Computed values

Within TM, Ti2FeN (P63/mmc) (on the lattice of Hf2FeN) is found to have a magnetic moment of 0.32 Bohr magnetons per atom.
RbV2S2O (P4/mmm, no. 123) (in the unit cell of CsV2S2O) was studied in HSE06, where its magnetic moment equals 0.00 Bohr magnetons per atom.
Ca4FeNi2C5 (C2/m, no. 12) ((001) biaxial strain, ε = -3%) was studied in PBEsol (remark: not the ground state), where its magnetic moment equals 0.11 Bohr magnetons per atom.
CeCoSi (P4/nmm, no. 129) was studied in LDA (VWN), where its magnetic moment equals 0.00 Bohr magnetons per atom.
AgFe2SbTe4 (C2, no. 5) was studied in PBEsol, where its magnetic moment equals 0.71 Bohr magnetons per atom.
Within LDA, Ti3Co4Ag (P3m1, no. 156) is found to have a magnetic moment of 0.57 Bohr magnetons per atom.
As measured, CoCr0.25Ga0.75 (alloy) at ambient pressure has a saturation moment per atom of 0.35 μB (0 K, quenched, bulk magnetic measurements). CrCo4Ga3 (P4/mmm, no. 123) (12 GPa) was studied in r²SCAN, where its magnetic moment equals 0.48 Bohr magnetons per atom.
CrOF2 (C2/c, no. 15) was studied in HSE06, where its magnetic moment equals 0.50 Bohr magnetons per atom.
Within PBEsol, YTiTa2O8 (P2, no. 3) is found to have a magnetic moment of 0.08 Bohr magnetons per atom.
NbMnRuGa (F-43m, no. 216) (-4.5% biaxial (001) strain at constant perpendicular cell length) was studied in LDA, where its magnetic moment equals 0.08 Bohr magnetons per atom.
Within r²SCAN, Ni5Cu2Au2 (Immm, no. 71) ((001) biaxial strain, ε = +2%) is found to have a magnetic moment of 0.32 Bohr magnetons per atom.
Within PBEsol+U+SOC, InMnOSe (P4/nmm, no. 129) is found to have a magnetic moment of 1.01 Bohr magnetons per atom.
HfMnAuRh (F-43m, no. 216) was studied in SOGGA11, where its magnetic moment equals 1.12 Bohr magnetons per atom.
Within PBEsol, MnNi7 (R-3m, no. 166) is found to have a magnetic moment of 0.36 Bohr magnetons per atom.
Mo2Re2S3Te5 (P3m1, no. 156) (1 GPa) was studied in rVV10, where its magnetic moment equals 0.02 Bohr magnetons per atom.
MoRuCo4 (F-43m, no. 216) was studied in LDA (VWN), where its magnetic moment equals 0.49 Bohr magnetons per atom.
CrSeS (P3m1) was studied in HSE06, where its magnetic moment equals 0.77 Bohr magnetons per atom.
Pt4CoAl5 (P4/mmm, no. 123) was studied in r²SCAN, where its magnetic moment equals 0.09 Bohr magnetons per atom.
Cr2ZrTi2CN4 (Imm2, no. 44) was studied in PBEsol, where its magnetic moment equals 0.42 Bohr magnetons per atom.
Within PBEsol, Ruddlesden–Popper Sr3V2O7 (I4/mmm, no. 139) (+2.4% [100] uniaxial strain) is found to have a magnetic moment of 0.00 Bohr magnetons per atom.
Measurements on unstrained Mn2FeSn (alloy, P63/mmc) find a saturation moment per atom of 1.045 μB (5 K, neutron powder diffraction). Within rMS-RPBEl, Mn2FeSn (P4/mmm, no. 123) (in the unit cell of Mn2FeGe) is found to have a magnetic moment of 1.48 Bohr magnetons per atom.
Within LDA, NbAu2Co (P4/mmm, no. 123) is found to have a magnetic moment of 0.29 Bohr magnetons per atom.
Within r²SCAN, Mn2FePtPd2 (P4mm) (+3% uniaxial strain along [110]) (remark: not the ground state) is found to have a magnetic moment of 2.14 Bohr magnetons per atom.
Within HISS, PbFe4As10O22 (P-1) (-1% biaxial strain in the (001) plane) (remark: not the ground state) is found to have a magnetic moment of 0.54 Bohr magnetons per atom.
Y2Ir2Co (Immm, no. 71) (15 GPa) was studied in r²SCAN, where its magnetic moment equals 0.38 Bohr magnetons per atom.
Within M06-SX, CrInTe4 (P2/m) (-1.5% uniaxial strain along [010]) is found to have a magnetic moment of 0.00 Bohr magnetons per atom.
CrIrGa (P3m1, no. 156) was studied in r²SCAN+SOC, where its magnetic moment equals 1.07 Bohr magnetons per atom.
Mn2CuPdNi2 (P4/mmm) (at 4 GPa) was studied in r²SCAN, where its magnetic moment equals 1.58 Bohr magnetons per atom.
Within PBEsol, RuFe3Cd4 (P4/mmm, no. 123) is found to have a magnetic moment of 1.01 Bohr magnetons per atom.
Within LDA (VWN), nickel gallium sulfide (NiGa2S4) (C2/m, no. 12) is found to have a magnetic moment of 0.00 Bohr magnetons per atom.
Within TPSS, TiFeO3 (R3c, no. 161) is found to have a magnetic moment of 0.80 Bohr magnetons per atom.
Within HSEsol, Mn4SnC2As (P-6m2, no. 187) (in the unit cell of Mn4GeC2As) is found to have a magnetic moment of 1.48 Bohr magnetons per atom.